Calculated properties

HfZr2CrN4 (space group C2/m), on the lattice of HfZr2TiN4
functional: DFT (r2SCAN)
net moment: 0.29 μB/atom

Re1 S4 W1, two-dimensional (2D) nanosheet, uniaxial strain of -1% in the sheet plane, transverse to the shortest primitive vector
functional: DFT-LDA
density of states within about 0.2 eV of the Fermi level: 0.473 states/eV per atom
energy relative to the unstrained cell: 1.059 meV/atom
uniaxial stress, positive in tension: -0.941 N/m

Li2SnN2 (space group P-3m1)
functional: MACE-MPA-0 (machine-learned potential)
shear modulus (Hill average): 68.76 GPa
Young's modulus (Hill average): 167.8 GPa
elastic constant C11: 226.9 GPa
elastic constant C12: 80.57 GPa
elastic constant C13: 47.19 GPa
elastic constant C33: 135.4 GPa

Al1 Sn1 Te2 (space group P4/mmm, No. 123), constrained to the InSnTe₂ lattice
functional: DFT (r2SCAN)
remark: without LO-TO splitting
top optical phonon: 76 cm-1

Co2Ni (space group I4/mcm)
functional: PET-OMat-S (machine-learned potential)
remark: without LO-TO splitting
top optical phonon: 407 cm-1

Ba2 Cl2 Cs1 P1 (space group P6̄m2, No. 187)
functional: DFT-LDA
bulk modulus: 30 GPa

h-BN (space group P63/mmc), -1.6% uniaxial strain along [1-100]
functional: rev-vdW-DF2
remark: without LO-TO splitting
top optical phonon: 1391 cm-1
experiment: unstrained BN (hexagonal, AA' stacking, P63/mmc): highest zone-centre phonon 1366 cm⁻¹ (Raman spectroscopy)

Co1 Ir1 Mn2 (space group C2/m, No. 12), under an applied pressure of 7.5 GPa
functional: DFT (PBEsol)
remark: not the ground state; doubtful
mean distance to the nearest neighbour: 2.428 Å

Mo1 Nb1 O5 (space group Amm2, No. 38), (001) plane strained biaxially by -1.5%
functional: DFT (PBEsol)
remark: doubtful
largest spin moment on one atom: 0.200 μB

Ge1 N4 Si2 (space group P2₁/m, No. 11), (100) plane strained biaxially by -2.4%
functional: DFT-LDA
calculated smallest direct gap: 4.229 eV

Ir3Co5Si8 (space group Cm)
functional: DFT (PBE)
volume: 12.7 Å³/atom

Ge7 Si1 (space group P3m1, No. 156), [112̄0] axis strained uniaxially by -0.75%
functional: Tersoff (force field)
volume: 22.2 Å³/atom

C1 Hf1 N2 Zr2 (space group P3m1, No. 156)
functional: MACE-MPA-0 (machine-learned potential)
elastic constant C44: 177.3 GPa
Poisson's ratio (Hill average): 0.241
longitudinal speed of sound in a polycrystal: 7.255 km/s
transverse speed of sound in a polycrystal: 4.236 km/s
elastic Debye temperature: 606.3 K

zinc-blende AlP (space group F-43m)
functional: PBEsol+D3(BJ)
hole mass (harmonic mean over directions): 0.349 m_e

Co1 Li2 Mn1 P2 (space group P4̄m2, No. 115), (001) plane strained biaxially by -0.5%
functional: MACE-MPA-0 (machine-learned potential)
remark: without LO-TO splitting
top optical phonon: 356 cm-1

InSbSe2Te (space group R3m)
functional: SevenNet-0+D3(BJ) (machine-learned potential)
volume: 27.3 Å³/atom

Al6 Cu2 Ru1 (space group I4/mmm, No. 139)
functional: WC
density of states within about 0.2 eV of the Fermi level: 0.397 states/eV per atom

Cu1 Mn6 N2 Zn1 (space group P4/mmm, No. 123)
functional: DFT (PBE)
net moment: 0.90 μB/atom

Nb1 Pt1 Se4 (space group P2/m, No. 10)
functional: DFT (r2SCAN)
density of states within about 0.2 eV of the Fermi level: 0.548 states/eV per atom

Na1 S1 (space group Pm3̄m, No. 221)
functional: SevenNet-l3i5 (machine-learned potential)
energy relative to the P-62m structure: 385.5 meV/atom

Co1 Ge1 O4 Sr1 (space group Pnma, No. 62)
functional: DFT (r2SCAN)
largest spin moment on one atom: 2.690 μB

FePtNi (space group P3m1), -0.8% biaxial strain in the (11-20) plane
functional: DFT (PBEsol)
density of states within about 0.2 eV of the Fermi level: 0.872 states/eV per atom
mean Fermi velocity: 3.971 10⁵ m/s
spin polarisation near the Fermi level: -57.45 %
largest spin moment on one atom: 2.754 μB

Al7 Ni1 Pt2 Ru4 (space group P4mm, No. 99), [110] axis strained uniaxially by -1.2%
functional: MACE-MPA-0 (machine-learned potential)
energy relative to the unstrained cell: 1.583 meV/atom
uniaxial stress, positive in tension: -3.107 GPa

Al4 Co2 Ti1 (space group Cm, No. 8)
functional: DFT (r2SCAN)
energy of formation: -0.32 eV/atom